Crystal; Symmetry; Case; Theory; Remark; Result; lab value
Sr2AsBr; C2/m; -; DFT (r2SCAN); -; maximum phonon frequency at Γ (simulation cell) 169.0 cm⁻¹; -
MnAu4; I4/m; -; DFT (r2SCAN); -; "DOS within ~0.2 eV of EF 0.288 states/eV per atom; spin polarization ratio near the Fermi energy -6.40 %; largest atomic spin magnetic moment 4.360 μB"; ordered moment 4.15 μB (for Mn)
CuZn2Ge; P63/mmc; -; r2SCAN+rVV10; -; DOS within ~0.2 eV of EF 0.311 states/eV per atom; -
TiVCo2P2; P-4m2; -; MS0; -; atomic volume 13.0 Å³ per atom; -
Pb3Sn2S2Se3; R3m; biaxially strained by -1% in the (11-20) plane; DFT (r2SCAN); -; lowest optical phonon frequency at Γ (imaginary shown as negative) -36.02 cm⁻¹; -
bcc barium; -; biaxially strained by +3% in the (001) plane; DFT (PBEsol); -; bulk resistivity at room temperature 33.2 uOhm cm; unstrained Ba (Im-3m): resistivity 36 μΩ cm (293 K)
Sr2CaAg; P4mm; -; r2SCAN+rVV10; -; formation energy from the elements -0.10 eV per atom; -
MoTe2; P-6m2; -; r2SCAN+rVV10; without LO-TO splitting; highest phonon wavenumber at q = 0 (without LO–TO splitting) 294 cm⁻¹; MoTe2 (P63/mmc): highest zone-centre phonon 290 cm⁻¹ (micro-Raman)
KSc2NbO6; C2/m; -; DD-RSH-CAM; -; computed smallest direct gap 6.356 eV; -
BaZn2AlSn; I4mm; -; DFT (PBEsol); -; "elastic constant C33 85.23 GPa; elastic constant C44 22.04 GPa; isotropically averaged Drude plasma energy 4.630 eV; unscreened plasma energy in the basal plane 4.744 eV; free-carrier plasma energy in the c direction 4.393 eV; direction-averaged ρλ 17.68 10⁻¹⁶ Ω m²"; -
zinc cyanamide; I-4m2; -; DFT-LDA; -; CBM effective mass 0.67 m_e; -
Ba6S5Te; C2/m; -; DFT (PBEsol); -; atomic volume 33.3 Å³ per atom; -
CaPdAs; P-6m2; -; DFT (PBEsol); -; "DOS within ~0.2 eV of EF 0.448 states/eV per atom; avg. Fermi velocity vF 6.168 10⁵ m/s; isotropically averaged Drude plasma energy 5.136 eV; unscreened plasma energy in the basal plane 5.655 eV; free-carrier plasma energy in the c direction 3.892 eV; direction-averaged ρλ 13.37 10⁻¹⁶ Ω m²"; -
MgTaN2; P4/mmm; -; hybrid DFT (HSE06); -; computed energy band gap 0.00 eV; -
Ca2Si3GeO10; P-1; -; DFT (PBEsol); -; atomic volume 10.4 Å³ per atom; -
Sc4As3Te; Cmmm; -; vdW-DF-C09; doubtful: it includes the strain energy of another functional's geometry; formation energy from the elements -1.45 eV per atom; -
scheelite-type scandium vanadate; I4_1/a; biaxially strained by +2% in the (110) plane; DFT (r2SCAN); without LO-TO splitting; highest phonon wavenumber at q = 0 (without LO–TO splitting) 853 cm⁻¹; unstrained ScVO4 (I41/a): highest zone-centre phonon 826.1 cm⁻¹ (powder, Raman)
ZrTiAg; P4/nmm; -; MACE-MPA-0 (machine-learned potential); -; "elastic constant C44 49.01 GPa; polycrystalline Poisson's ratio ν (Hill average) 0.343; vL (polycrystal) 4.484 km s⁻¹; speed of sound (shear waves, polycrystal) 2.193 km s⁻¹; θD from the mean sound velocity 273.3 K"; -
AgAl; Pm; -; DFT (PBEsol); -; DOS within ~0.2 eV of EF 0.281 states/eV per atom; -
InGa2Sb3; C2/m; -; HISS; -; computed smallest direct gap 0.718 eV; -
Mg3Zn2Cu; Cmmm; fixed Mg3Au2Cu cell; WC; -; DOS within ~0.2 eV of EF 0.297 states/eV per atom; -
SrCu2Sn2; C2/m; -1% [001] uniaxial strain; DFT (r2SCAN); -; lowest optical phonon frequency at Γ (imaginary shown as negative) 86.80 cm⁻¹; -
ordered NbAs0.125P0.875; Cmm2; biaxially strained by +1.6% in the (010) plane; MACE-MPA-0 (machine-learned potential); -; lowest optical phonon frequency at Γ (imaginary shown as negative) 79.20 cm⁻¹; -
Mg2ScPd; F-43m; -; DFT (r2SCAN); -; "DOS within ~0.2 eV of EF 0.776 states/eV per atom; avg. Fermi velocity vF 3.892 10⁵ m/s; isotropically averaged Drude plasma energy 4.298 eV; direction-averaged ρλ 11.89 10⁻¹⁶ Ω m²"; -